Simulation summary

## ScTiSbO6 (P-31c)
r2SCAN results
shortest Ti–O distance: 1.97 Å
shortest Sb–O distance: 1.98 Å
shortest Sc–O distance: 2.15 Å

## Ti4Sn(PO4)6 (R-3)
HSE06 results
calculated min. direct gap: 3.97 eV
calculated electronic band gap Eg with SOC included: 3.94 eV
calculated minimum vertical band gap in the presence of SOC: 3.96 eV

## Cs4Ge(P2S6)2 (C2/c)
r2SCAN+rVV10 results
band gap pressure coefficient: -132 meV/GPa
calculated volumetric deformation potential of the energy gap: 1.66 eV
calculated direct band gap deformation potential ∂Eg,dir/∂ln V: 1.83 eV
incompressibility K: 12.6 GPa

## C3H10Cu2N14 (P-1)
r2SCAN+rVV10 results
number of electrons in occupied 1s states per H atom: 0.6
band center ε_1s − E_VBM of occupied H states: -5.91 eV

## CsInF4 (Pbcm)
r2SCAN results
shortest In–F distance: 2.01 Å
shortest Cs–F distance: 2.97 Å

## MgAu6Zn6 (P6/mmm)
r2SCAN results
Fermi-level density of states: 0.26 per eV per atom

## YAu2Zn5 (Immm)
r2SCAN results
elastic modulus c11: 100 GPa
elastic modulus c12: 84.0 GPa
elastic modulus c13: 84.9 GPa
elastic modulus c22: 124 GPa
elastic modulus c23: 88.1 GPa
elastic modulus c33: 170 GPa

## beta-Cu2P2O7 (C2/m)
HSE06 results
calculated band-gap energy: 4.24 eV

## K3AgPu2S6 (C2/m)
r2SCAN+rVV10 results
band center ε_5f − E_VBM of occupied Pu states: -1.43 eV
number of electrons in occupied 3p states per S atom: 4.7
band center ε_3p − E_VBM of occupied S states: -2.13 eV

## CaRuSn (P4/nmm)
r2SCAN results
Bader volume averaged over Ca sites: 15.3 Å^3
Bader volume averaged over Ru sites: 22.2 Å^3
Bader volume averaged over Sn sites: 33.7 Å^3

## 6H-Ba3HoRu2O9
HSE06 results
remark: 4f levels left out
calculated band-gap energy: 1.60 eV

## Ti2Rh6H (Fm-3m)
r2SCAN results
Re(ε) at 633 nm: -2.7
ε2 at 633 nm: 50

## Sr8P5Se (I-4)
r2SCAN+rVV10 results
elastic shear modulus: 26.3 GPa
modulus of elasticity in tension: 65.8 GPa
Poisson ratio: 0.25
density ρ: 3.94 g/cm³
incompressibility K: 44.4 GPa
universal anisotropy index A^U: 0.38

## Ti4V2C3S3 (C2/c)
r2SCAN results
worst-axis ρ0λ: 35.6 ×10⁻¹⁶ Ω m²

## MgPd6Te2 (P-62m)
r2SCAN results
number of electrons in occupied 4d states per Pd atom: 9.4
Pd 4d-band center vs. EF (occupied states): -2.89 eV
number of electrons in occupied 5s states per Te atom: 1.7
Te 5s-band center vs. EF (occupied states): -12.49 eV
number of electrons in occupied 5p states per Te atom: 4.0
Te 5p-band center vs. EF (occupied states): -4.90 eV

## MnRhSe4 (P2/m)
r2SCAN+rVV10 results
electric field gradient Vzz at Mn: -1.20 ×10²¹ V/m²
ηQ(Mn): 0.97
absolute value of eQV_zz/h at the manganese nucleus: 9.60 MHz
highest ν_NQR(Mn): 2.55 MHz
electric field gradient Vzz at Rh: -3.10 ×10²¹ V/m²
ηQ(Rh): 0.37

## BaSrMgAsP (Cmc21)
r2SCAN+rVV10 results
number of electrons in occupied 3p states per P atom: 5.0
band center ε_3p − E_VBM of occupied P states: -1.16 eV

## beta-RbSiH3
r2SCAN results
elastic shear modulus: 7.4 GPa
modulus of elasticity in tension: 18.4 GPa
Poisson ratio: 0.24
density ρ: 2.11 g/cm³
incompressibility K: 11.8 GPa
universal anisotropy index A^U: 0.92

## Cu3AuAl2 (C2/m)
r2SCAN results
formation enthalpy: -0.18 eV atom⁻¹

## La3YCu2 (Pmc2_1)
r2SCAN results
elastic modulus c44: 12.8 GPa
elastic modulus c55: 23.7 GPa
elastic modulus c66: 25.1 GPa

## Ba2Pt6ZnSn (C2/m)
r2SCAN results
Ba 5d partial density of states at the Fermi level per eV per Ba atom: 0.12
Pt 5d partial density of states at the Fermi level per eV per Pt atom: 0.24
Zn 3d partial density of states at the Fermi level per eV per Zn atom: 0.011
Sn 5s partial density of states at the Fermi level per eV per Sn atom: 0.023
Sn 5p partial density of states at the Fermi level per eV per Sn atom: 0.22

## Eu2TeI2 (R-3m)
r2SCAN+rVV10 results
formation enthalpy: -1.89 eV atom⁻¹

## MnSc2TeO8 (Cmmm)
r2SCAN+U results
elastic modulus c44: 73.2 GPa
elastic modulus c55: 149 GPa
elastic modulus c66: 38.1 GPa

## CaRu2O6 (Pnma)
r2SCAN results
absolute value of eQV_zz/h at the ruthenium nucleus: 19.2 MHz
highest ν_NQR(Ru): 5.65 MHz

## LiBaCuAs2 (I-4m2)
r2SCAN results
Fermi-level density of states: 0.11 per eV per atom

## TiCrNi6 (P-6m2)
r2SCAN results
log-log slope of magnetic moment versus volume: 1.40
incompressibility K: 204 GPa

## Cu3Zn (Pmmn)
r2SCAN results
Cu 3d partial density of states at the Fermi level per eV per Cu atom: 0.078
Zn 3d partial density of states at the Fermi level per eV per Zn atom: 0.007

## ScPd2Sb (Pmmn)
HSE06 results
calculated band-gap energy: 0.00 eV

## TaNbBeB (Amm2)
r2SCAN results
worst-axis ρ0λ: 17.5 ×10⁻¹⁶ Ω m²

## Li2HfO3 (C2/c)
r2SCAN results
energy separation ΔE to the next valence band: 0.07 eV

## V3Au (Cmmm)
r2SCAN results
V/N: 14.6 Å3/atom
experiment: V3Au (Pm-3m): volume 15.57 Å³/atom (diffraction)

## Mg6Pd5In (Immm)
r2SCAN results
CIELAB lightness L*: 84
CIELAB red-green coordinate a*: 6
CIE 1976 b* coordinate: 8
CIELAB chroma C*: 10